First-principles data

crystal  symmetry  system  theory  remark  result  observed
Hf₅ScRh₄  #123  -  r2SCAN meta-GGA  -  volumetric mass density 12.32 g/cc; mean distance to the closest neighbouring atom 2.833 Å; lattice parameter a 3.297 Å; length of lattice vector c 16.73 Å; mean bond length between the Sc site and its 14 nearest neighbours 3.251 Å  -
MoSn₃S₆Se₂  #6  -  rev-vdW-DF2  -  volumetric mass density 4.831 g/cc; mean distance to the closest neighbouring atom 2.524 Å; lattice parameter a 6.537 Å; lattice parameter b 3.626 Å; length of lattice vector c 11.63 Å; angle β between the conventional lattice vectors a and c 90.70 degrees  -
V₂Co₃Pt  #5  -  GGA-PBEsol  -  volumetric mass density 11.15 g/cc; mean distance to the closest neighbouring atom 2.512 Å; lattice parameter a 4.391 Å; lattice parameter b 7.768 Å; length of lattice vector c 4.373 Å; angle β between the conventional lattice vectors a and c 108.9 degrees  -
HfZrGe₂O₈  #12  -  r2SCAN meta-GGA  -  volumetric mass density 6.816 g/cc; mean distance to the closest neighbouring atom 1.935 Å; lattice parameter a 9.308 Å; lattice parameter b 6.113 Å; length of lattice vector c 4.651 Å; angle β between the conventional lattice vectors a and c 91.28 degrees  -
Al₃In₂N₅  #71  -  r2SCAN meta-GGA  -  volumetric mass density 6.217 g/cc; mean distance to the closest neighbouring atom 2.095 Å; lattice parameter a 3.033 Å; lattice parameter b 4.380 Å; length of lattice vector c 15.31 Å; mean bond length between the Al site and its 6 nearest neighbours 2.136 Å  -
Sr₂Co₃Ag₄  #69  -  GGA-PBEsol  not the ground state  volumetric mass density 8.041 g/cc; mean distance to the closest neighbouring atom 2.740 Å; lattice parameter a 5.154 Å; lattice parameter b 9.075 Å; length of lattice vector c 13.84 Å; mean bond length between the Co site and its 8 nearest neighbours 2.659 Å  -
NbRu₅CoAl₅  #119  -  r2SCAN meta-GGA  -  volumetric mass density 8.168 g/cc; mean distance to the closest neighbouring atom 2.575 Å; lattice parameter a 4.238 Å; length of lattice vector c 17.93 Å; mean bond length between the Co site and its 14 nearest neighbours 2.732 Å  -
Ca₃Mn₂N₄  #12  collinear AFM, moments changing sign from one (010) plane to the next  GGA-PBEsol  -  volumetric mass density 4.130 g/cc; mean distance to the closest neighbouring atom 1.994 Å  -
CeS  Fm-3m  -  GGA-PBEsol  -  volumetric mass density 6.520 g/cc; mean distance to the closest neighbouring atom 2.799 Å; lattice parameter a 5.598 Å; mean bond length between the Ce site and its 6 nearest neighbours 2.799 Å  density 5.9 g/cm³ (cubic, 293 K), a = 5.778 Å
Cr2ZnN  P63/mmc  -  r2SCAN meta-GGA  -  volumetric mass density 7.189 g/cc; mean distance to the closest neighbouring atom 2.115 Å; lattice parameter a 2.742 Å; length of lattice vector c 13.01 Å; mean bond length between the Cr site and its 3 nearest neighbours 1.932 Å  -
MgPd₄Cu₄  #139  -  r2SCAN meta-GGA  -  volumetric mass density 9.562 g/cc; mean distance to the closest neighbouring atom 2.599 Å; lattice parameter a 7.973 Å; length of lattice vector c 3.848 Å; mean bond length between the Cu site and its 12 nearest neighbours 2.665 Å  -
HfVSi  #189  -  r2SCAN meta-GGA  -  volumetric mass density 8.903 g/cc; mean distance to the closest neighbouring atom 2.594 Å; lattice parameter a 6.890 Å; length of lattice vector c 3.505 Å; mean bond length between the V site and its 4 nearest neighbours 2.545 Å  -
La2AsN  Fd-3m  -  r2SCAN meta-GGA  -  volumetric mass density 6.448 g/cc; mean distance to the closest neighbouring atom 2.809 Å; lattice parameter a 11.48 Å  -
Cd₂Hg₂SeTe₃  #156  -  r2SCAN meta-GGA  -  volumetric mass density 6.652 g/cc; mean distance to the closest neighbouring atom 2.776 Å; lattice parameter a 4.578 Å; length of lattice vector c 14.96 Å; mean bond length between the Hg site and its 4 nearest neighbours 2.806 Å  -
Nb₂Ag  #129  -  r2SCAN meta-GGA  -  volumetric mass density 9.138 g/cc; mean distance to the closest neighbouring atom 2.832 Å; lattice parameter a 3.352 Å; length of lattice vector c 9.498 Å; mean bond length between the Ag site and its 14 nearest neighbours 3.030 Å  -
HfTiPt10  C2/m  -  r2SCAN meta-GGA  -  volumetric mass density 19.38 g/cc; mean distance to the closest neighbouring atom 2.737 Å; lattice parameter a 7.844 Å; lattice parameter b 8.006 Å; length of lattice vector c 6.256 Å; angle β between the conventional lattice vectors a and c 108.2 degrees  -
MgTiO3  R-3c  -  r2SCAN meta-GGA  -  volumetric mass density 3.898 g/cc; mean distance to the closest neighbouring atom 1.960 Å; lattice parameter a 5.177 Å; length of lattice vector c 13.23 Å; mean bond length between the Mg site and its 12 nearest neighbours 2.657 Å  MgTiO3 (hexagonal, R-3): density 3.85 g/cm³ (298 K)
Lu3S4  I-43d  -  GGA-PBEsol  -  volumetric mass density 8.383 g/cc; mean distance to the closest neighbouring atom 2.673 Å; lattice parameter a 8.029 Å; mean bond length between the Lu site and its 8 nearest neighbours 2.782 Å  -
CsKAl2Pb2  P4mm  -  r2SCAN meta-GGA  -  volumetric mass density 5.077 g/cc; mean distance to the closest neighbouring atom 3.149 Å; lattice parameter a 4.698 Å; length of lattice vector c 9.490 Å; mean bond length between the Al site and its 4 nearest neighbours 2.923 Å  -
LaPtGa₅  #123  -  r2SCAN meta-GGA  -  volumetric mass density 8.193 g/cc; mean distance to the closest neighbouring atom 2.741 Å; lattice parameter a 4.438 Å; length of lattice vector c 7.024 Å; mean bond length between the Pt site and its 8 nearest neighbours 2.600 Å  -
Ca₃As₂  #194  -  HSE06 hybrid DFT  -  volumetric mass density 2.710 g/cc; mean distance to the closest neighbouring atom 2.862 Å; lattice parameter a 4.856 Å; length of lattice vector c 16.20 Å; average first-shell bond length around the As site 2.948 Å  Ca3As2 (phase not stated): density 3.031 g/cm³ (298 K)
Pd₆InGe  #69  -  r2SCAN meta-GGA  -  volumetric mass density 11.05 g/cc; mean distance to the closest neighbouring atom 2.755 Å; lattice parameter a 5.837 Å; lattice parameter b 7.513 Å; length of lattice vector c 11.32 Å; mean bond length between the Pd site and its 10 nearest neighbours 2.784 Å  -
MgBr₂  #122  -  r2SCAN meta-GGA  -  volumetric mass density 3.043 g/cc; mean distance to the closest neighbouring atom 2.505 Å; lattice parameter a 5.975 Å; length of lattice vector c 11.26 Å; mean bond length between the Mg site and its 4 nearest neighbours 2.505 Å  MgBr2 (P-3m1): density 3720 kg/m³ (298 K)
Zr₅N₄  #166  -  r2SCAN meta-GGA  -  volumetric mass density 7.030 g/cc; mean distance to the closest neighbouring atom 2.277 Å; lattice parameter a 3.242 Å; average first-shell bond length around the Zr site 2.292 Å  -